DFT results

ScAlO3 (space group Imma) by r2SCAN meta-GGA -> theoretical density 4.197 g/cm³, mean NN distance 1.914 Å, lattice constant a 5.120 Å, unit-cell edge length b 7.393 Å, lattice constant c 5.015 Å, average of the 12 shortest interatomic distances from the Sc site 2.586 Å; vs measured: ScAlO3 (perovskite, Pnma): density 4.28 g/cm³
hexagonal delafossite ScCuO2, ε_biax = +1.6% in the (0001) plane, all other strains zero by rigid-ion Morse (force field) -> energy difference ΔE with respect to the unstrained lattice 5.748 meV per atom, mean in-plane normal stress in the tension-positive convention 4.354 GPa
AuTe2I (space group No. 51), (010) biaxial strain, ε = -1.5% by MACE-MPA-0 (machine-learned potential) -> volume 33 A^3/atom; vs measured: unstrained AuTe2I (Pmma): volume 30.24 Å³/atom (diffraction)
cubic LaTiO3 (space group Pm-3m) by r2SCAN meta-GGA -> volume 12 A^3/atom; vs measured: volume 12.05 Å³/atom (diffraction)